* tetragonal bismuth oxychloride (P4/nmm, no. 129), uniaxially strained by +3% along [110]: PBE+D3(BJ) mean atomic volume 18.8 Å^3/atom [measured: unstrained BiOCl (P4/nmm): volume 18.59 Å³/atom (diffraction)]
* Nb1 S4 W1 (P-6m2, no. 187): DFT-LDA N(E) within ~0.2 eV of EF 0.418 states/eV per atom
* Ge4 Ni3 Pt1 (Pm, no. 6), biaxial ε∥ = +0.5%, (100) plane: GGA-PBE mean atomic volume 14.6 Å^3/atom
* Ni2HgSn (P6mm): PET-OMat-S (machine-learned potential) mean atomic volume 17.6 Å^3/atom